Computed values

compound; space group; case; theory; remark; result; experiment
Fm-3m Li2Te(111) on P-3m1 CaMg2Sb2(0001), fit 2; -; -; r2SCAN+rVV10; -; "ideal work of separation (W_sep) 0.444 J m⁻²; smallest cross-interface atomic separation 2.65 Å; interface dipole Δ -0.592 eV"; -
CuAu-type NbIr (101) on cubic calcium oxide (100); -; -; r2SCAN+rVV10; this method failed a lab check: work of separation; ideal work of separation (W_sep) 1.22 J m⁻²; -
hexagonal tantalum disulfide (0001) on tetragonal Nb4O5 (201); -; -; r2SCAN+rVV10; -; "ideal work of separation (W_sep) 1.74 J m⁻²; smallest cross-interface atomic separation 2.45 Å; work function of the film minus that of the substrate 2.52 eV"; -
cubic lead fluoride (110)/monoclinic hafnium trisulfide (001) interface; -; -; r2SCAN+rVV10 with HSE06 band edges; -; "valence band lineup (film measured from the substrate) -0.549 eV; conduction band lineup (film measured from the substrate) 2.94 eV"; -
face-centered cubic gold (100) on β-Li3Sb (100); -; -; r2SCAN+rVV10; -; "smallest cross-interface atomic separation 2.60 Å; interface dipole Δ 2.93 eV"; -
TiNi4IrAl2 intermetallic; I4/mmm; partner: Cu(001), face: (0 0 1); r2SCAN; -; "r2SCAN work of adhesion to Cu(001) 4.30 J m⁻²; r2SCAN wetting ratio with Cu(001) 1.23"; -
cubic rubidium fluoride (100)/cubic barium stannate (100) interface; -; -; r2SCAN+rVV10 with HSE06 band edges; -; "valence band lineup (film measured from the substrate) -2.70 eV; conduction band lineup (film measured from the substrate) 2.46 eV"; -
rhombohedral alumina (0001)/high-temperature barium metasilicate (001) interface; -; -; r2SCAN+rVV10 with HSE06 band edges; -; "valence band lineup (film measured from the substrate) -0.152 eV; conduction band lineup (film measured from the substrate) 1.58 eV"; -
Pnma PtSi(011) on Fm-3m LiF(100); -; -; r2SCAN+rVV10; this method failed a lab check: work of separation; ideal work of separation (W_sep) 0.290 J m⁻²; -
DyScRu4Si2C2; Amm2; -; PBEsol; -; bulk modulus K 202 GPa; -
cubic copper niobium selenide (100)/tetragonal lanthanum oxybromide (001) interface; -; -; r2SCAN+rVV10 with HSE06 band edges; -; "valence band lineup (film measured from the substrate) 2.25 eV; conduction band lineup (film measured from the substrate) -0.626 eV"; -
cinnabar-type HgTe; -; -; HSE06; -; "HSE06 Fermi surface complexity factor for electrons 1.2; effective mass m* of electrons along the axis of smallest mass from the HSE06 hybrid functional 0.19 m0; me* (HSE06, heaviest direction) 0.34 m0; minimum vertical separation between the two lowest conduction bands near the CBM (HSE06) 0.93 eV; assured electron complexity factor (HSE06) 1.1; assured DOS mass md* for electrons from HSE06 0.29 m0"; -
rutile-type iridium oxide (110) on hexagonal niobium nitride (10-10); -; -; r2SCAN+rVV10; -; "ideal work of separation (W_sep) 1.75 J m⁻²; smallest cross-interface atomic separation 2.09 Å; work function of the film minus that of the substrate 0.546 eV"; -
Cu3Au-type NbIr3 (100) on hexagonal indium nitride (10-10); -; -; r2SCAN+rVV10; -; "smallest cross-interface atomic separation 1.98 Å; interface dipole Δ 0.549 eV"; -
Na3LuF6 (sodium lutetium fluoride); R3; -; r2SCAN; -; atomic volume 14 A^3/atom; -
Ru(0001) on Al2O3(11−20) (corundum structure); -; -; r2SCAN+rVV10; this method failed a lab check: a work of adhesion's change between two substrates; "separation work 1.74 J m⁻²; work of adhesion (capped at twice the metal surface energy) 1.74 J m⁻²; Young's contact angle 118 °"; -
Hf3Zr3BeGe2 (hafnium zirconium beryllium germanide); P-62m; -; r2SCAN; -; magnetic moment per atom 0.0 μB per atom; -
cubic barium fluoride (110)/monoclinic zirconium trisulfide (001) interface; -; -; r2SCAN+rVV10 with HSE06 band edges; -; "valence band lineup (film measured from the substrate) -1.67 eV; conduction band lineup (film measured from the substrate) 5.20 eV"; -
hexagonal zinc (0001) on B1 magnesium oxide (100); -; -; r2SCAN+rVV10; this method failed a lab check: work of separation; ideal work of separation (W_sep) 0.608 J m⁻²; -
hexagonal molybdenum disulfide (0001) on rhombohedral alumina (0001); -; -; r2SCAN+rVV10; -; "ideal work of separation (W_sep) 0.473 J m⁻²; smallest cross-interface atomic separation 2.79 Å; interface dipole Δ -0.600 eV"; -
anti-K2NiF4-type Ca4P2O (001) on tetragonal tin dioxide (100); -; -; r2SCAN+rVV10; -; "ideal work of separation (W_sep) 0.991 J m⁻²; smallest cross-interface atomic separation 2.28 Å; interface dipole Δ -2.06 eV"; -
alpha-Ta2C; P-3m1; -; r2SCAN; -; atomic volume 14 A^3/atom; volume = 13.77 Å³/atom (293 K, diffraction)
bismuth in copper; -; -; r2SCAN; -; "stacking-fault formation energy per unit area in the pure metal 51.1 mJ/m²; ΔV per solute atom 16.3 Å3"; -
double perovskite Ca2MgTeO6; -; -; PBEsol; -; atomic volume 12 A^3/atom; -